Calculated properties

compound	symmetry	case	measured	theory	remark	result
monoclinic N3 Ti2 Zr1	C2/m, No. 12	-	-	PET-OMat-S (machine-learned potential)	-	wavenumber of the lowest-lying optical phonon at the Brillouin zone centre (negative if imaginary) 142.7 cm^-1
monoclinic Al6 Nb1 Ti1(010) surface	C2/m, No. 12	film thickness 3.8 Å	-	DFT (r2SCAN)	doubtful: it includes the strain energy of another functional's geometry	surface energy σ 2.0 J/m^2
trigonal Al2 C1 N1 Ti4	P$\bar{3}$m1, No. 164	-	-	DFT (PBEsol)	-	E$_{f}$ -1.0 eV atom⁻¹
rhombohedral Bi1 Ga1 In1 Sb1(11$\bar{2}$0) surface	R3m, No. 160	film thickness 4.5 Å	-	DFT (LDA)	-	theoretical smallest direct gap 1.257 eV
orthorhombic Ge1 Ni1 Pt1 Si1(100) surface	Pmn2$_{1}$, No. 31	film thickness 5.3 Å	-	MACE-MPA-0 (machine-learned potential)	-	surface energy σ 1.4 J/m^2
trirutile MgTa$_{2}$O$_{6}$(001) surface	-	film thickness 18.4 Å	-	CHGNet 0.3.0 (machine-learned potential)	-	surface energy σ 1.6 J/m^2
hexagonal Cd1 Pb1 S1 Se1(10$\bar{1}$0) surface	P6$_{3}$mc, No. 186	film thickness 10.7 Å	-	DFT (LDA)	-	theoretical band gap E$_{g}$ 1.3 eV
rhombohedral B1 In1 P2(11$\bar{2}$0) surface	R3m, No. 160	film thickness 5.4 Å	-	DFT (PBEsol)	-	surface energy σ 0.2 J/m^2
SnSi4C5	R3m	-	-	DFT (PBE)	doubtful: it includes the strain energy of another functional's geometry	E$_{f}$ 0.1 eV atom⁻¹
hexagonal Ca1 Hg1 Sb1(10$\bar{1}$0) surface	P$\bar{6}$2m, No. 189	film thickness 20.7 Å	-	DFT (PBEsol)	-	work function φ 3.3 eV
InGaAlP3	P3m1	-	-	LAK	-	average electron effective mass 0.18 m0
CuPt-ordered GaAlAs$_{2}$	-	$\mathrm{Hg_{Ga}}$, 1 of 7 replaced	-	DFT (r2SCAN)	-	cell parameter a 4.027 Å; unit-cell parameter c 19.76 Å; average nearest-neighbor distance at the 4-coordinate dopant site 2.606 Å; relative change in volume per atom 1.396 %
cubic Mg4 O8 Si1 Sn1	F$\bar{4}$3m, No. 216	neutral $\mathrm{H_{i}}$, 28-atom supercell, referenced to the pure elements	-	AM05	doubtful: it includes the strain energy of another functional's geometry	formation energy E$_{f}$ 1.7 eV
monoclinic Hf1 Se2 Te2 Zr1	P2/m, No. 10	-	-	PBE+D3(BJ)	-	average layer spacing d$_{avg}$ 6.418 Å
tetragonal C2 Hf1 Zr1(110) surface	P4/mmm, No. 123	film thickness 9.4 Å	-	PW91	doubtful: it includes the strain energy of another functional's geometry	surface energy σ 1.8 J/m^2
monoclinic Cl3 Ge1 Rb1	P2$_{1}$/m, No. 11	-	volume 30.86 Å³/atom (diffraction)	DFT (PBEsol)	-	V/N 30 A^3/atom
TiW2	C2/m	(100) surface, 11.8 Å film	-	EAM (force field)	-	surface energy σ 2.2 J/m^2
tetragonal Ag1 Al2 Co1(110) surface	P4/mmm, No. 123	film thickness 8.1 Å	-	DFT (LDA)	-	average DOS within approximately ±0.2 eV of the Fermi level 0.501 states/eV per atom; largest on-site spin moment 0.000 μB
MnP2GeSe6	C2	sheet, 1 layer	-	DFT (PBE)	-	total magnetic moment per atom 0.5 Bohr magnetons per atom
t-ZrO$_{2}$(100) surface	-	film thickness 5.4 Å	ZrO2 (phase not stated): electron affinity 2.4 eV	RPBE	-	electron affinity (EA) 1.7 eV
CdI2-type MgBr$_{2}$	-	two-dimensional crystal, 2-layer	-	PET-OMat-S+D3(BJ) (machine-learned potential)	-	cleavage energy 0.2 J/m^2
fluorite-type AuGa$_{2}$	-	$\mathrm{Hg_{Ga}}$, 1 of 16 replaced	-	DFT (PBEsol)	-	average DOS within approximately ±0.4 eV of the Fermi level 0.304 states/eV per atom
monoclinic Al1 In3 N4	Pm, No. 6	$\mathrm{Ge_{Al}}$, 1 of 4 replaced	-	DFT (r2SCAN)	-	cell parameter a 5.584 Å; lattice parameter b 3.418 Å; unit-cell parameter c 5.992 Å; average nearest-neighbor distance at the 4-coordinate dopant site 1.924 Å; relative change in volume per atom 1.020 %
trigonal Cd2 Se1 Te2 Zn1(11$\bar{2}$0) surface	P3m1, No. 156	film thickness 8.8 Å	-	PET-OMat-S (machine-learned potential)	-	surface energy σ 0.2 J/m^2
In2AlGaTe4	P3m1	-	-	rSCAN	doubtful: it includes the strain energy of another functional's geometry	E$_{f}$ -0.5 eV atom⁻¹
orthorhombic Al1 Cu6 Sn1	Pmm2, No. 25	-	-	DFT (PBE)	-	volumetric mass density 8.064 g/cm^3; average nearest-neighbor distance ⟨d$_{NN}$⟩ 2.599 Å; cell parameter a 4.289 Å; lattice parameter b 5.453 Å; unit-cell parameter c 4.639 Å; average bond length from Sn to its 12 closest atoms 2.723 Å
monoclinic Al2 As4 In3 N1	Cm, No. 8	$\mathrm{Ga_{Al}}$ (site 2 of 2), 1 of 6 replaced	-	DFT (PBEsol)	doubtful	substitution energy E$_{sub}$ 0.3 eV
chalcopyrite CuInS2	I-42d	(110) surface, 9.7 Å film	CuInS2 (I-42d): ionisation energy 5.05 eV	HSE03	-	ionisation energy 5.7 eV
SnGeSSe	R3m	(11-20) surface, 6.0 Å film	-	DFT (r2SCAN)	-	average nearest-neighbor distance ⟨d$_{NN}$⟩ 2.455 Å; vertical distance between the film's topmost and bottommost nuclei 3.895 Å; shortest interatomic contact 2.327 Å
hexagonal Mo1 Nb1 S4	P$\bar{6}$m2, No. 187	$\mathrm{W_{Nb}}$, biaxial ε$_{∥}$ = +3% on (0001), doping level 1/4	-	revPBE	doubtful: it includes the strain energy of another functional's geometry	substitution energy E$_{sub}$ 0.7 eV
3C-AlN(110) surface	-	film thickness 6.2 Å	-	PBEsol+D3	doubtful: it includes the strain energy of another functional's geometry	surface energy σ 2.8 J/m^2
rock-salt NbC	Fm-3m	Si substituting for C, 12.5% Si	-	DFT (PBEsol)	-	average DOS within approximately ±0.4 eV of the Fermi level 0.332 states/eV per atom